Relaxed structures from a DFT study of Fe on Al's site in Y3Al5O12 (Ia-3d)

They can include metastable forms and reference structures, such as a clean host or a free molecule. Learned potentials proposed many of the starting structures, and made any amorphous part.

A periodic cell (Al19FeO48Y12, net moment 5 μB), relaxed in HSE06:
80
Lattice="6.0052 6.0052 -6.0052 6.0052 6.0052 6.0052 6.0052 -6.0052 -6.0052" pbc="T T T"
O 11.641 0.601 -10.223
Al 10.51 0 -9.009
O 13.207 2.407 -8.649
O 9.38 1.215 -8.408
Al 12.001 3.002 -7.511
O 8.408 3.367 -7.217
O 7.81 -0.361 -6.602
O 6.606 -4.213 -6.37
O 11.402 1.795 -6.369
O 12.628 4.208 -6.391
Al 9.018 -1.497 -6.006
Al 6.023 0.005 -5.986
Al 12.009 0.002 -6.004
Y 9.011 1.504 -6.002
Al 9.007 4.505 -6.004
Y 15.017 4.501 -6.01
O 6.623 1.797 -5.621
O 10.226 -0.363 -5.397
O 7.789 5.635 -5.407
O 13.816 6.366 -5.41
O 8.392 -2.617 -4.8
O 14.414 2.638 -4.795
O 9.606 3.377 -4.784
Y 6.002 -2.998 -4.51
Al 5.996 3.003 -4.501
Y 12.022 2.998 -4.508
O 11.719 5.355 -4.252
O 6.37 -0.602 -4.211
O 12.377 0.605 -4.213
O 9.3 7.253 -3.654
O 8.646 1.208 -3.606
O 15.385 4.79 -3.605
O 4.788 2.393 -3.366
O 7.202 3.598 -3.364
O 13.229 8.408 -3.374
Al 8.99 -2.984 -3.008
Y 4.498 0 -3.004
Al 7.508 0 -3.004
Y 10.515 0 -3.003
Al 3.005 3.001 -3.001
Al 8.991 2.984 -2.999
Y 7.487 6.005 -3.003
Fe 10.51 6.005 -3.004
Y 13.534 6.005 -3.003
O 4.788 -2.394 -2.641
O 10.797 2.406 -2.638
O 13.229 3.602 -2.633
O 8.645 -1.208 -2.401
O 2.636 1.21 -2.399
O 9.301 4.757 -2.353
O 6.37 0.602 -1.796
O 5.636 5.404 -1.789
O 11.719 6.655 -1.755
Y 6.002 2.998 -1.499
Al 12.012 3.005 -1.503
Y 12.022 9.012 -1.498
O 8.392 2.617 -1.207
O 3.613 3.366 -1.209
O 9.606 8.633 -1.223
O 4.217 -0.366 -0.598
O 10.226 0.363 -0.61
O 7.789 6.376 -0.6
O 11.413 4.226 -0.376
Al 6.024 -0.006 -0.021
Y 2.992 1.505 -0.005
Al 9.018 1.497 -0.001
Y 8.997 4.5 0.003
Al 9.007 7.506 -0.003
O 5.408 1.78 0.373
O 6.606 4.213 0.363
O 11.402 10.216 0.363
O 10.222 6.371 0.596
O 9.618 2.639 1.207
Al 6.007 3.001 1.501
O 8.641 4.795 2.397
O 4.792 3.599 2.637
Al 9.01 3.004 2.999
Al 7.506 6.005 3.002
O 6.372 5.4 4.212
Al 6.004 6.003 6.002

A periodic cell (Al19FeO48Y12, charge -1, net moment 4 μB), relaxed in HSE06:
80
Lattice="6.0052 6.0052 -6.0052 6.0052 6.0052 6.0052 6.0052 -6.0052 -6.0052" pbc="T T T"
O 11.634 0.592 -10.232
Al 10.51 0 -9.009
O 13.181 2.42 -8.647
O 9.387 1.224 -8.418
Al 11.986 3.004 -7.511
O 8.412 3.359 -7.22
O 7.838 -0.362 -6.589
O 6.603 -4.216 -6.365
O 11.387 1.809 -6.358
O 12.648 4.204 -6.42
Al 9.033 -1.497 -6.004
Al 6.039 0.018 -6.004
Al 12.011 0.013 -5.998
Y 9.009 1.504 -5.996
Al 9.005 4.5 -6.007
Y 15.016 4.5 -6.016
Al 12.044 5.987 -6.008
O 6.643 1.802 -5.591
O 10.236 -0.36 -5.388
O 7.776 5.615 -5.425
O 13.843 6.367 -5.424
O 8.372 -2.588 -4.805
O 14.417 2.646 -4.793
O 9.596 3.382 -4.777
Y 6.004 -2.993 -4.512
Al 5.981 3.001 -4.501
Y 12.014 3.046 -4.499
O 11.813 5.311 -4.283
O 6.366 -0.595 -4.212
O 12.376 0.605 -4.208
O 9.205 7.283 -3.699
O 8.649 1.209 -3.6
O 15.392 4.781 -3.595
O 4.779 2.385 -3.363
O 7.176 3.585 -3.366
O 13.242 8.426 -3.393
Al 8.976 -3.001 -3.023
Y 4.495 0 -3.004
Al 7.507 0 -3.004
Y 10.517 0 -3.003
Al 3.004 2.995 -2.991
Al 8.976 3.002 -2.984
Y 7.506 6.004 -3.003
Fe 10.509 6.006 -3.003
Y 13.514 6.005 -3.003
O 4.779 -2.386 -2.644
O 10.792 2.413 -2.629
O 13.242 3.585 -2.614
O 8.648 -1.209 -2.407
O 2.637 1.206 -2.399
O 9.205 4.727 -2.308
O 6.366 0.595 -1.795
O 5.628 5.414 -1.78
O 11.813 6.699 -1.724
Y 6.004 2.993 -1.498
Al 12.014 3.002 -1.499
Y 12.014 8.964 -1.507
O 8.372 2.588 -1.202
O 3.626 3.355 -1.195
O 9.596 8.628 -1.231
O 4.222 -0.375 -0.591
O 10.236 0.36 -0.619
O 7.776 6.395 -0.582
O 11.423 4.233 -0.38
Y 3 1.496 0.041
Al 9.033 1.497 -0.003
Y 9.006 4.51 -0.043
Al 9.006 7.51 0
Al 12.011 11.998 -0.009
O 5.418 1.773 0.378
O 6.602 4.216 0.357
O 11.388 10.202 0.352
O 10.227 6.38 0.589
O 9.631 2.65 1.194
Al 6.008 3.003 1.497
O 8.642 4.799 2.398
O 4.787 3.592 2.627
Al 9.009 3.01 2.99
Al 7.507 6.005 3.002
O 6.371 5.4 4.206

A periodic cell (Al19FeO48Y12, charge -2, net moment 3 μB), relaxed in HSE06:
80
Lattice="6.0052 6.0052 -6.0052 6.0052 6.0052 6.0052 6.0052 -6.0052 -6.0052" pbc="T T T"
O 11.643 0.591 -10.229
Al 9.004 -3.002 -8.996
Al 10.51 0 -9.009
O 13.19 2.427 -8.643
O 9.377 1.22 -8.418
Al 11.99 2.996 -7.517
O 8.415 3.361 -7.218
O 7.829 -0.365 -6.581
O 6.599 -4.214 -6.366
O 11.39 1.808 -6.361
O 12.665 4.199 -6.45
Al 9.029 -1.492 -6.012
Al 6.037 0.026 -5.99
Al 12.015 0.012 -6.005
Y 9.001 1.502 -6.014
Al 9.017 4.499 -6.001
Y 15.007 4.503 -5.999
Al 6.009 5.993 -6.007
Al 12.043 5.979 -6.022
O 6.66 1.806 -5.563
O 10.235 -0.356 -5.4
O 7.784 5.611 -5.433
O 13.834 6.371 -5.431
O 8.354 -2.558 -4.808
O 14.421 2.644 -4.794
O 9.594 3.364 -4.779
Y 6.013 -3.011 -4.508
Al 5.985 3.009 -4.495
Y 12.002 3.067 -4.5
O 11.818 5.269 -4.34
O 6.362 -0.596 -4.204
O 12.377 0.593 -4.213
O 9.201 7.34 -3.74
O 8.652 1.201 -3.6
O 15.382 4.785 -3.595
O 4.78 2.397 -3.359
O 7.185 3.578 -3.369
O 13.235 8.433 -3.397
Al 8.977 -2.987 -3.03
Y 4.49 0 -3.004
Al 7.507 0 -3.004
Y 10.523 0 -3.003
Al 8.977 2.987 -2.977
Y 7.598 6.005 -3.004
Fe 10.512 6.005 -3.004
Y 13.421 6.005 -3.004
O 4.78 -2.397 -2.648
O 10.79 2.388 -2.622
O 13.234 3.577 -2.61
O 8.652 -1.2 -2.407
O 2.637 1.21 -2.411
O 9.201 4.671 -2.266
O 6.362 0.596 -1.803
O 5.638 5.415 -1.783
O 11.818 6.741 -1.667
Y 6.013 3.011 -1.5
Al 12.002 3.009 -1.497
Y 12.002 8.943 -1.507
O 8.354 2.558 -1.198
O 3.624 3.359 -1.195
O 9.594 8.646 -1.228
O 4.224 -0.382 -0.616
O 10.235 0.356 -0.607
O 7.785 6.399 -0.574
O 11.423 4.23 -0.363
Y 9.017 4.507 -0.065
Al 9.029 1.492 0.005
Al 9.017 7.512 -0.006
Y 3.012 1.497 0.063
O 5.418 1.775 0.36
O 6.598 4.214 0.359
O 11.39 10.202 0.354
O 10.229 6.387 0.614
O 9.629 2.646 1.194
Al 5.996 2.996 1.496
O 8.642 4.795 2.409
O 4.785 3.617 2.62
Al 9.005 3.002 2.989
Al 7.507 6.005 3.002
O 6.372 5.412 4.211

A periodic cell (Al19FeO48Y12, charge +3, net moment 6 μB), relaxed in DD-RSH-CAM with forces of up to 0.20 eV/Å left:
80
Lattice="6.0052 6.0052 -6.0052 6.0052 6.0052 6.0052 6.0052 -6.0052 -6.0052" pbc="T T T"
O 11.659 0.576 -10.224
Al 10.519 -0.009 -9.015
O 13.231 2.454 -8.592
O 9.398 1.217 -8.444
Al 11.989 3.024 -7.48
O 8.494 3.362 -7.212
O 7.774 -0.368 -6.61
O 6.606 -4.22 -6.358
O 11.392 1.771 -6.389
O 12.559 4.21 -6.287
Al 9.002 -1.504 -6.039
Al 11.94 -0.036 -6.028
Al 6.051 0.172 -5.953
Al 9.06 4.51 -5.99
Y 14.987 4.531 -5.951
Y 9.048 1.512 -5.944
O 6.674 1.863 -5.606
O 10.194 -0.38 -5.411
O 7.785 5.593 -5.433
O 13.823 6.37 -5.426
O 8.383 -2.619 -4.836
O 14.424 2.617 -4.788
O 9.662 3.407 -4.751
Y 6.043 -3.026 -4.466
Y 12.044 2.808 -4.521
Al 5.992 3.035 -4.493
O 11.614 5.647 -4.262
O 6.361 -0.554 -4.246
O 12.36 0.566 -4.211
O 9.24 7.254 -3.654
O 8.669 1.216 -3.593
O 15.379 4.799 -3.606
O 4.789 2.399 -3.382
O 7.208 3.609 -3.355
O 13.299 8.434 -3.413
Al 8.961 -2.949 -3.129
Al 3.072 -3.001 -3.017
Y 4.498 -0.01 -3.007
Al 7.516 0.009 -3.037
Y 10.498 -0.031 -2.967
Al 3.019 3.006 -3.008
Al 9.004 2.985 -2.973
Y 7.463 5.941 -3.024
Y 13.588 6.063 -2.976
Fe 10.432 6.122 -2.83
O 4.82 -2.396 -2.654
O 13.211 3.619 -2.721
O 10.816 2.383 -2.619
O 8.635 -1.219 -2.434
O 2.617 1.22 -2.43
O 9.338 4.756 -2.268
O 6.377 0.592 -1.829
O 5.621 5.383 -1.798
O 11.736 6.793 -1.722
Al 12.109 2.889 -1.587
Y 5.981 2.983 -1.514
Y 12.279 9.118 -1.501
O 9.306 8.514 -1.276
O 8.377 2.618 -1.193
O 3.581 3.347 -1.221
O 4.227 -0.352 -0.626
O 10.225 0.344 -0.595
O 11.7 4.304 -0.506
O 7.716 6.343 -0.544
Al 6.042 0.015 -0.128
Y 2.978 1.475 -0.025
Al 9.041 1.502 -0.011
Al 12.002 12.001 -0.002
Y 8.767 4.453 0.07
Al 8.919 7.392 0.122
O 11.35 10.17 0.313
O 5.418 1.729 0.412
O 6.523 4.18 0.381
O 10.214 6.303 0.523
O 9.704 2.682 1.145
Al 5.987 2.96 1.535
O 8.637 4.791 2.404
O 4.796 3.513 2.73
Al 7.508 5.999 3.005
O 6.388 5.416 4.218

A periodic cell (Al19FeO48Y12, net moment 5 μB), relaxed in DD-RSH-CAM:
80
Lattice="6.0052 6.0052 -6.0052 6.0052 6.0052 6.0052 6.0052 -6.0052 -6.0052" pbc="T T T"
O 11.641 0.586 -10.222
Al 10.51 0 -9.009
O 13.2 2.422 -8.654
O 9.38 1.214 -8.423
Al 12 3.003 -7.512
O 8.423 3.363 -7.216
O 7.818 -0.356 -6.586
O 6.591 -4.212 -6.366
O 11.415 1.799 -6.367
O 12.616 4.203 -6.391
Al 9.019 -1.496 -6.005
Al 6.027 0.01 -5.99
Al 12.008 0.003 -6.002
Y 9.012 1.505 -5.997
Al 9.004 4.504 -6.006
Y 15.018 4.5 -6.015
O 6.611 1.802 -5.621
O 10.225 -0.359 -5.409
O 7.789 5.635 -5.422
O 13.823 6.361 -5.426
O 8.404 -2.617 -4.804
O 14.428 2.642 -4.796
O 9.589 3.379 -4.784
Y 6.001 -2.993 -4.511
Al 5.994 3.002 -4.5
Y 12.026 3.002 -4.508
O 6.368 -0.584 -4.211
O 12.375 0.592 -4.21
O 11.733 5.365 -4.249
O 8.647 1.209 -3.588
O 15.385 4.791 -3.589
O 9.287 7.251 -3.644
O 4.789 2.405 -3.363
O 7.195 3.583 -3.359
O 13.23 8.424 -3.374
Al 8.986 -2.987 -3.012
Y 4.498 0 -3.004
Al 7.508 0 -3.004
Y 10.515 0 -3.003
Al 3.006 2.999 -2.999
Al 8.987 2.987 -2.994
Y 7.478 6.005 -3.003
Fe 10.51 6.005 -3.004
Y 13.544 6.005 -3.003
O 4.789 -2.406 -2.644
O 10.799 2.425 -2.64
O 13.23 3.587 -2.633
O 8.647 -1.208 -2.419
O 2.638 1.207 -2.412
O 9.287 4.76 -2.363
O 6.368 0.583 -1.796
O 5.635 5.419 -1.79
O 11.733 6.645 -1.758
Y 6.001 2.993 -1.498
Al 12.015 3.002 -1.503
Y 12.025 9.008 -1.498
O 8.404 2.617 -1.203
O 3.599 3.364 -1.205
O 9.589 8.631 -1.223
O 4.215 -0.364 -0.579
O 10.225 0.359 -0.598
O 7.789 6.376 -0.585
O 11.43 4.226 -0.379
Al 6.027 -0.01 -0.017
Y 2.988 1.505 -0.001
Al 9.019 1.496 -0.002
Y 8.994 4.5 -0.001
Al 9.004 7.506 -0.001
O 5.425 1.779 0.376
O 6.591 4.212 0.359
O 11.415 10.211 0.36
O 10.22 6.369 0.577
O 9.605 2.642 1.203
Al 6.009 3.003 1.501
O 8.643 4.798 2.41
O 4.794 3.58 2.639
Al 9.011 3.006 2.997
Al 7.506 6.005 3.002
O 6.37 5.413 4.208
Al 6.003 6.002 6.001

A periodic cell (Al19FeO48Y12, charge -1, net moment 4 μB), relaxed in DD-RSH-CAM:
80
Lattice="6.0052 6.0052 -6.0052 6.0052 6.0052 6.0052 6.0052 -6.0052 -6.0052" pbc="T T T"
O 11.636 0.572 -10.229
Al 10.51 0 -9.009
O 13.175 2.436 -8.651
O 9.384 1.221 -8.437
Al 11.984 3.005 -7.513
O 8.427 3.358 -7.216
O 7.845 -0.358 -6.572
O 6.588 -4.212 -6.361
O 11.398 1.813 -6.356
O 12.635 4.201 -6.423
Al 9.035 -1.496 -6.004
Al 6.042 0.021 -6.004
Al 12.009 0.013 -5.997
Y 9.01 1.507 -5.993
Al 9.003 4.502 -6.006
Y 15.015 4.499 -6.02
Al 12.048 5.984 -6.008
O 6.63 1.804 -5.589
O 10.235 -0.357 -5.4
O 7.775 5.617 -5.441
O 13.85 6.363 -5.44
O 8.385 -2.586 -4.807
O 14.433 2.648 -4.797
O 9.579 3.384 -4.777
Y 6.004 -2.99 -4.511
Al 5.979 3 -4.499
Y 12.018 3.051 -4.502
O 11.83 5.32 -4.286
O 6.363 -0.581 -4.209
O 12.374 0.589 -4.206
O 9.189 7.286 -3.69
O 8.652 1.205 -3.586
O 15.389 4.784 -3.575
O 4.78 2.396 -3.36
O 7.169 3.569 -3.361
O 13.242 8.442 -3.391
Al 8.972 -3.001 -3.025
Y 4.496 0 -3.004
Al 7.508 0 -3.004
Y 10.518 0 -3.004
Al 3.005 2.994 -2.991
Al 8.972 3.001 -2.982
Y 7.5 6.005 -3.004
Fe 10.51 6.005 -3.003
Y 13.52 6.005 -3.003
O 4.779 -2.396 -2.647
O 10.797 2.431 -2.633
O 13.242 3.568 -2.616
O 8.652 -1.206 -2.421
O 2.639 1.203 -2.416
O 9.189 4.724 -2.317
O 6.363 0.581 -1.798
O 5.63 5.433 -1.783
O 11.83 6.691 -1.721
Y 6.004 2.989 -1.496
Al 12.016 3.002 -1.5
Y 12.018 8.959 -1.505
O 8.385 2.586 -1.2
O 3.615 3.352 -1.191
O 9.579 8.627 -1.23
O 4.216 -0.37 -0.574
O 10.235 0.357 -0.607
O 7.775 6.393 -0.566
O 11.44 4.231 -0.381
Y 2.996 1.497 0.047
Al 9.035 1.496 -0.003
Y 9.001 4.508 -0.049
Al 9.003 7.508 -0.001
Al 12.009 11.998 -0.01
O 11.398 10.197 0.349
O 5.435 1.774 0.379
O 6.588 4.212 0.354
O 10.222 6.376 0.572
O 9.62 2.653 1.189
Al 6.011 3.003 1.498
O 8.645 4.802 2.414
O 4.792 3.574 2.631
Al 9.01 3.011 2.99
Al 7.506 6.005 3.002
O 6.369 5.416 4.204

A periodic cell (Al19FeO48Y12, charge -2, net moment 3 μB), relaxed in DD-RSH-CAM with forces of up to 0.12 eV/Å left:
80
Lattice="6.0052 6.0052 -6.0052 6.0052 6.0052 6.0052 6.0052 -6.0052 -6.0052" pbc="T T T"
O 11.618 0.561 -10.232
Al 10.497 0 -9.008
O 13.187 2.444 -8.637
O 9.369 1.218 -8.43
Al 11.989 2.999 -7.512
O 8.42 3.355 -7.213
O 7.839 -0.35 -6.58
O 6.577 -4.219 -6.38
O 11.402 1.809 -6.354
O 12.642 4.192 -6.421
Al 9.029 -1.488 -6.009
Al 6.036 0.028 -6.005
Al 12.012 0.008 -6.001
Y 9.011 1.507 -5.997
Al 9.006 4.498 -6.005
Y 15.017 4.498 -6.015
Al 12.041 5.977 -6.01
O 6.639 1.814 -5.592
O 10.231 -0.352 -5.402
O 7.779 5.61 -5.438
O 13.843 6.355 -5.434
O 8.393 -2.566 -4.802
O 14.427 2.65 -4.798
O 9.584 3.37 -4.786
Y 6.001 -2.989 -4.514
Al 5.984 3.005 -4.5
Y 12.018 3.037 -4.505
O 11.827 5.29 -4.296
O 6.38 -0.565 -4.217
O 12.375 0.585 -4.207
O 9.237 7.321 -3.675
O 8.656 1.2 -3.592
O 15.375 4.786 -3.581
O 4.776 2.414 -3.376
O 7.185 3.562 -3.377
O 13.233 8.439 -3.383
Al 8.971 -2.989 -3.024
Y 4.498 -0.005 -3.01
Al 7.51 0.001 -3.004
Y 10.52 0 -3.003
Al 3.005 2.995 -2.99
Al 8.975 2.989 -2.984
Y 7.506 6.002 -2.998
Fe 10.494 6.006 -3.004
Y 13.489 6.005 -3.004
O 4.773 -2.414 -2.627
O 10.803 2.409 -2.641
O 13.236 3.57 -2.624
O 8.655 -1.2 -2.416
O 2.632 1.21 -2.428
O 9.244 4.689 -2.335
O 6.376 0.566 -1.792
O 5.611 5.444 -1.778
O 11.828 6.722 -1.713
Y 6.013 2.996 -1.494
Al 12.012 3 -1.506
Y 12.018 8.974 -1.502
O 8.394 2.563 -1.207
O 3.598 3.368 -1.196
O 9.583 8.641 -1.223
O 4.22 -0.385 -0.569
O 10.231 0.351 -0.604
O 7.778 6.403 -0.567
O 11.45 4.241 -0.404
Y 9.002 4.501 -0.051
Al 9.028 1.486 0.001
Al 9.006 7.514 -0.003
Al 12.012 12.003 -0.004
Y 2.995 1.503 0.052
O 11.402 10.2 0.348
O 5.442 1.766 0.398
O 6.575 4.219 0.376
O 10.228 6.395 0.566
O 9.601 2.631 1.197
Al 6.005 3.004 1.504
O 8.633 4.794 2.428
O 4.795 3.595 2.64
Al 9.007 3.009 2.988
Al 7.508 6.006 3.003
O 6.369 5.422 4.207

A periodic cell (Al19FeO48Y12, charge +3, net moment 2 μB), relaxed in HSE06 with forces of up to 0.13 eV/Å left:
80
Lattice="6.0052 6.0052 -6.0052 6.0052 6.0052 6.0052 6.0052 -6.0052 -6.0052" pbc="T T T"
O 11.666 0.632 -10.197
Al 10.508 0.001 -9.005
Al 9.059 2.984 -9.013
O 13.322 2.401 -8.51
O 9.356 1.19 -8.376
Al 11.998 3.029 -7.446
O 8.461 3.365 -7.214
O 7.706 -0.498 -6.607
O 6.614 -4.222 -6.372
O 11.377 1.791 -6.359
O 12.59 4.24 -6.31
Al 9.028 -1.561 -6.004
Al 11.957 -0.014 -6.008
Al 9.031 4.513 -5.988
Y 14.977 4.53 -5.996
Al 18.008 6.004 -6.003
Al 5.967 0.093 -5.928
Y 9.039 1.537 -5.948
O 6.644 1.81 -5.662
O 10.165 -0.372 -5.411
O 7.769 5.601 -5.414
O 13.815 6.394 -5.413
O 8.405 -2.681 -4.791
O 14.413 2.639 -4.81
O 9.634 3.395 -4.755
Y 6.036 -2.999 -4.512
Y 12.02 2.947 -4.494
Al 6.002 3.014 -4.512
O 6.362 -0.571 -4.209
O 12.347 0.605 -4.208
O 11.636 5.544 -4.22
O 9.321 7.137 -3.714
O 8.657 1.226 -3.608
O 15.389 4.805 -3.641
O 4.799 2.387 -3.39
O 7.23 3.619 -3.372
O 13.27 8.402 -3.402
Al 9.04 -2.927 -3.087
Y 13.543 6.016 -3.066
Y 4.504 0.004 -2.986
Al 7.512 0.021 -3.005
Y 10.513 0.017 -2.961
Al 9.003 2.971 -2.983
Y 7.469 5.931 -3.006
Fe 10.495 6.047 -2.973
O 4.85 -2.438 -2.653
O 13.242 3.62 -2.705
O 10.8 2.43 -2.604
O 8.652 -1.202 -2.424
O 2.629 1.216 -2.427
O 9.374 4.859 -2.252
O 6.38 0.619 -1.799
O 5.618 5.379 -1.79
O 11.676 6.624 -1.766
Al 12.101 2.965 -1.551
Y 5.974 2.999 -1.51
Y 12.213 9.115 -1.517
O 9.326 8.532 -1.316
O 8.4 2.664 -1.203
O 3.592 3.352 -1.237
O 4.22 -0.368 -0.627
O 10.231 0.36 -0.609
O 7.714 6.336 -0.573
O 11.697 4.287 -0.414
Al 6.01 0.052 -0.052
Y 2.976 1.46 -0.082
Al 9.039 1.515 -0.015
Al 8.91 7.439 0.048
Y 8.834 4.491 0.091
O 5.377 1.797 0.345
O 11.359 10.179 0.318
O 6.561 4.209 0.391
O 10.187 6.341 0.569
O 9.693 2.665 1.176
Al 5.996 2.963 1.504
O 8.649 4.778 2.415
O 4.811 3.544 2.696
Al 7.506 6.005 2.99
Al 9.025 9.013 2.969
O 6.389 5.399 4.214

A periodic cell (Al19FeO48Y12, charge +2, net moment 3 μB), relaxed in HSE06 with forces of up to 0.17 eV/Å left:
80
Lattice="6.0052 6.0052 -6.0052 6.0052 6.0052 6.0052 6.0052 -6.0052 -6.0052" pbc="T T T"
O 11.644 0.622 -10.21
Al 10.509 -0.001 -9.01
Al 9.014 2.996 -8.991
O 13.245 2.411 -8.633
O 9.376 1.201 -8.386
Al 12.011 3.014 -7.495
O 8.409 3.38 -7.209
O 7.774 -0.38 -6.598
O 6.606 -4.203 -6.383
O 11.422 1.769 -6.387
O 12.573 4.235 -6.319
Al 6.001 -5.987 -6.001
Al 9.009 -1.514 -5.994
Y 9.016 1.496 -6.025
Al 9.018 4.511 -5.992
Y 15.023 4.509 -5.987
Al 6.021 -0.043 -5.917
O 6.574 1.773 -5.684
O 10.219 -0.371 -5.405
O 7.805 5.66 -5.389
O 13.775 6.381 -5.416
O 8.442 -2.684 -4.773
O 14.413 2.626 -4.805
O 9.628 3.367 -4.787
Y 5.994 -3.018 -4.501
Y 12.049 2.896 -4.51
Al 6.005 2.992 -4.514
O 6.376 -0.636 -4.193
O 12.378 0.596 -4.219
O 11.623 5.447 -4.126
O 8.638 1.183 -3.639
O 15.378 4.804 -3.626
O 9.38 7.147 -3.577
O 4.797 2.401 -3.371
O 7.242 3.596 -3.379
O 13.214 8.388 -3.344
Al 8.993 2.904 -3.052
Al 8.992 -2.912 -2.957
Y 4.499 0 -3.007
Al 7.506 -0.003 -3.006
Y 10.513 -0.002 -3.005
Y 7.438 6.002 -3.005
Fe 10.513 6.022 -2.997
Y 13.577 6.005 -3
O 10.792 2.405 -2.652
O 13.212 3.623 -2.661
O 4.797 -2.402 -2.632
O 9.399 4.877 -2.456
O 8.637 -1.188 -2.368
O 2.636 1.215 -2.408
O 6.376 0.636 -1.82
O 5.638 5.381 -1.804
O 11.638 6.573 -1.848
Y 5.996 3.024 -1.507
Al 12.003 3.019 -1.51
Y 12.047 9.107 -1.494
O 8.447 2.689 -1.234
O 3.594 3.382 -1.232
O 9.625 8.638 -1.221
O 4.222 -0.35 -0.596
O 10.217 0.37 -0.602
O 7.807 6.344 -0.624
O 11.393 4.225 -0.368
Al 6.022 0.047 -0.101
Y 2.966 1.508 -0.104
Al 9.006 1.512 -0.013
Al 6.002 5.986 -0.008
Al 9.014 7.497 -0.015
Y 8.974 4.498 0.103
O 5.39 1.781 0.364
O 6.607 4.203 0.377
O 11.421 10.239 0.38
O 10.225 6.356 0.598
O 9.597 2.62 1.231
Al 6 2.986 1.509
O 8.639 4.79 2.405
O 4.788 3.597 2.651
Al 7.507 6.006 3.002
Al 9.013 9.014 2.985
O 6.372 5.407 4.216

A periodic cell (Al19FeO48Y12, charge +1, net moment 4 μB), relaxed in HSE06 with forces of up to 0.13 eV/Å left:
80
Lattice="6.0052 6.0052 -6.0052 6.0052 6.0052 6.0052 6.0052 -6.0052 -6.0052" pbc="T T T"
O 11.643 0.615 -10.213
Al 10.509 0 -9.008
O 13.215 2.422 -8.644
O 9.38 1.213 -8.399
Al 12 3.012 -7.505
O 8.405 3.382 -7.219
O 7.781 -0.377 -6.607
O 6.603 -4.205 -6.373
O 11.418 1.778 -6.383
O 12.599 4.22 -6.354
Al 6 -5.993 -5.998
Al 9.007 -1.511 -6
Al 6.018 -0.013 -5.961
Y 9.013 1.495 -6.024
Al 9.009 4.505 -5.995
Y 15.016 4.509 -5.986
O 6.593 1.781 -5.657
O 10.215 -0.369 -5.408
O 7.811 5.663 -5.383
O 13.784 6.38 -5.402
O 8.429 -2.666 -4.78
O 14.411 2.623 -4.792
O 9.613 3.344 -4.81
Y 6.003 -3.006 -4.508
Y 12.036 2.944 -4.503
Al 5.996 2.994 -4.51
O 6.372 -0.62 -4.204
O 12.381 0.592 -4.223
O 11.679 5.313 -4.158
O 8.636 1.199 -3.622
O 15.383 4.795 -3.614
O 9.356 7.236 -3.489
O 4.788 2.39 -3.371
O 7.21 3.586 -3.371
O 13.23 8.415 -3.373
Al 3.003 -3 -3.002
Al 8.996 -2.95 -2.959
Y 4.503 0 -3.005
Al 7.505 -0.001 -3.003
Y 10.512 0.003 -3.007
Al 3.006 3.002 -3.007
Al 8.994 2.951 -3.044
Y 7.466 6.01 -3.004
Fe 10.526 6.009 -3
Y 13.557 6.007 -3.003
O 4.786 -2.391 -2.639
O 10.796 2.39 -2.648
O 13.232 3.596 -2.637
O 9.35 4.779 -2.511
O 8.639 -1.197 -2.382
O 2.64 1.204 -2.395
O 6.371 0.616 -1.8
O 5.641 5.39 -1.8
O 11.683 6.699 -1.848
Y 6.001 3.001 -1.501
Al 12.005 3.007 -1.512
Y 12.04 9.066 -1.5
O 8.423 2.659 -1.225
O 3.608 3.369 -1.216
O 9.616 8.669 -1.193
O 4.222 -0.363 -0.585
O 10.216 0.367 -0.599
O 7.805 6.352 -0.621
O 11.393 4.238 -0.395
Y 2.983 1.505 -0.067
Al 6.015 0.008 -0.043
Al 9.007 1.508 -0.006
Al 6 5.992 -0.008
Al 9.008 7.506 -0.013
Y 8.987 4.497 0.054
O 5.385 1.765 0.392
O 6.604 4.202 0.362
O 11.416 10.233 0.375
O 10.226 6.367 0.58
O 9.616 2.634 1.214
Al 5.997 2.998 1.507
O 8.646 4.8 2.386
O 4.793 3.619 2.648
Al 7.506 6.003 3
O 6.375 5.415 4.221

A periodic cell (Al19FeO48Y12, charge +3, net moment 2 μB), relaxed in DD-RSH-CAM with forces of up to 0.18 eV/Å left:
80
Lattice="6.0052 6.0052 -6.0052 6.0052 6.0052 6.0052 6.0052 -6.0052 -6.0052" pbc="T T T"
O 11.634 0.617 -10.216
Al 10.522 -0.004 -9.003
Al 9.004 2.999 -8.985
Al 15.007 3.034 -8.868
O 13.202 2.48 -8.653
O 9.389 1.205 -8.416
Al 11.989 3.021 -7.499
O 8.414 3.368 -7.201
O 7.815 -0.338 -6.603
O 6.631 -4.169 -6.358
O 11.433 1.765 -6.401
O 12.565 4.205 -6.314
Al 9.085 -1.413 -6.115
Al 6.003 -5.978 -5.994
Y 9.03 1.526 -5.998
Al 9.027 4.499 -6.001
Y 15.05 4.497 -5.975
Al 6.051 -0.034 -5.865
O 6.55 1.783 -5.689
O 10.252 -0.34 -5.432
O 7.799 5.631 -5.422
O 13.829 6.344 -5.45
O 14.439 2.622 -4.791
O 9.655 3.394 -4.786
O 8.41 -2.439 -4.743
Y 5.875 -3.055 -4.49
Y 12.079 2.805 -4.522
Al 5.984 2.986 -4.508
O 11.632 5.686 -4.318
O 6.439 -0.67 -4.193
O 12.383 0.567 -4.223
O 9.22 7.351 -3.701
O 8.657 1.195 -3.62
O 15.393 4.792 -3.581
O 4.789 2.403 -3.354
O 7.212 3.558 -3.386
O 13.176 8.346 -3.303
Y 4.488 -0.02 -3.022
Al 7.54 -0.008 -2.994
Y 10.514 0.016 -2.991
Al 9.002 2.97 -3.022
Y 7.428 6.003 -3.013
Y 13.618 6.018 -3.024
Fe 10.341 6.098 -3.032
O 10.82 2.404 -2.65
O 13.19 3.666 -2.695
O 4.764 -2.406 -2.627
O 8.663 -1.206 -2.356
O 2.622 1.215 -2.431
O 9.282 4.79 -2.414
O 6.375 0.598 -1.835
O 5.639 5.378 -1.801
O 11.634 6.399 -1.697
Y 6.05 2.985 -1.521
Al 12.022 3.029 -1.519
Y 12.095 9.215 -1.472
O 8.424 2.629 -1.226
O 3.577 3.329 -1.175
O 9.654 8.574 -1.197
O 4.203 -0.356 -0.635
O 10.249 0.373 -0.59
O 7.806 6.355 -0.584
O 11.424 4.25 -0.393
Al 6.064 -0.011 -0.149
Y 2.966 1.423 -0.116
Al 9.022 1.494 -0.022
Y 8.962 4.486 0.027
Al 6.012 5.977 -0.02
Al 9.03 7.471 0.033
O 5.425 1.705 0.427
O 6.583 4.163 0.367
O 11.416 10.246 0.395
O 10.23 6.328 0.647
O 9.579 2.625 1.218
Al 5.999 2.974 1.529
O 8.615 4.763 2.419
O 4.789 3.583 2.664
Al 7.511 5.993 2.991
Al 9.026 9 2.981
O 6.381 5.44 4.223
